Task: estimate the r2SCAN+U+rVV10 result for Mo₃MgF₂₀ [#2].
Answer: average volume per atom 13 Å^3/atom

Task: estimate the r2SCAN+D4 result for tellurantimony (Sb₂Te₃).
Answer: average volume per atom 33 Å^3/atom
When it is measured, the volume is 31.24 Å³/atom (diffraction).